First-principles data

When an ultrathin sheet of MgZnPI (in-plane uniaxial ε = +1%, ⊥ shortest lattice translation) is calculated with LDA, the computed smallest direct gap is 0.936 eV. When YNbO4 (space group I-4m2) is calculated with LDA, the computed smallest direct gap is 2.365 eV. As measured, YNbO4 (C2/c) has a band gap of 4.1 eV (powder, absorption edge and luminescence excitation). We ran revPBE+D3(BJ) on rhombohedral ordered InP₀.₄As₀.₆ (space group R3m, No. 160) (remark: doubtful: the gap is so narrow that the bands may be crossed or inverted) and found that its computed smallest direct gap is 0.056 eV. As measured, InP0.4As0.6 (alloy, F-43m) has a band gap of 0.79 eV (film, 77 K, photoluminescence). We ran PBE on Ge2SSe (space group Pmn21) (+2.4% biaxial strain in the (010) plane, other dimensions held) and found that its computed smallest direct gap is 1.158 eV. When unstrained Ge2SSe (alloy, Pnma) is measured, the smallest direct gap is 1.38 eV (polarised absorption and photoreflectance). We ran PBEsol0 on tetragonal Au₈O₃S (space group P4̄2m, No. 111) and found that its computed smallest direct gap is 2.326 eV. We ran PBE0@PBE on BiInO3 (space group R32) (+2.25% shear strain between [1-100] and [11-20]) and found that its computed smallest direct gap is 3.514 eV. When M'-yttrium tantalate (space group P2/c, No. 13) is calculated with HSE06@PBE, the computed smallest direct gap is 6.377 eV. In the lab, YTaO4 (C2/c) shows a band gap of 5.0 eV (transmittance). We ran PBE on frankdicksonite (barium fluoride) and found that its computed smallest direct gap is 6.666 eV. Measurements on it find a smallest direct gap of 11.0 eV (far-UV reflectance). We ran PBE on a sheet of Bi2Te2Se and found that its computed smallest direct gap is 1.228 eV. We ran HSE06 on rhombohedral SrAl₂ZrO₆ (space group R32, No. 155) and found that its computed smallest direct gap is 5.025 eV. When cubic tin dioxide (space group Pa3̄, No. 205) ((111)-plane biaxial strain: -1%) is calculated with PBE0@PBE, the computed smallest direct gap is 2.839 eV. Measurements on unstrained SnO2 (P42/mnm) find a band gap of 3.5 eV (approximate). We ran PBE on orthorhombic GeSc₂Se₂Te₂ (space group Pmm2, No. 25) (remark: doubtful: the gap is so narrow that the bands may be crossed or inverted) and found that its computed smallest direct gap is 0.381 eV. We ran HSE06 on monoclinic ordered Si₀.₅Ge₀.₅ (space group Cm, No. 8) ((001)-plane biaxial strain: +1%) and found that its computed smallest direct gap is 1.128 eV. We ran HSE06@PBE on TaNb3N4 (space group Pmm2) (+1.5% uniaxial strain along [010]) and found that its computed smallest direct gap is 1.197 eV. We ran GW (G0W0 from PBE) on rhombohedral ScBiGa₂O₆ (space group R3, No. 146) (in the YBiGa₂O₆ lattice) and found that its computed smallest direct gap is 4.222 eV. When cubic ordered Al₀.₇₅Ga₀.₂₅N (space group Pm3̄m, No. 221) (at 9 GPa) is calculated with PBEsol, the computed smallest direct gap is 2.240 eV. In experiments on Al0.75Ga0.25N (alloy, P63mc), the band gap is 5.2 eV (film, doped, 295 K, photoluminescence).